{"formula": "ordered Hf0.75Ti0.25Ru", "sg": "Pmmm", "xc": "r2SCAN", "cell volume per atom [Å³ per atom]": 16.3}
{"formula": "Ta10Ga6N", "sg": "P-31m", "xc": "r2SCAN", "cell volume per atom [Å³ per atom]": 15.7}
{"formula": "Ba2IrAuN", "sg": "P4/mmm", "xc": "r2SCAN+rVV10", "cell volume per atom [Å³ per atom]": 24.6}
{"formula": "C5H12N8O8", "sg": "I-4", "xc": "r2SCAN+rVV10", "cell volume per atom [Å³ per atom]": 8.3, "measured": "volume = 8.94 Å³/atom (293 K, diffraction)"}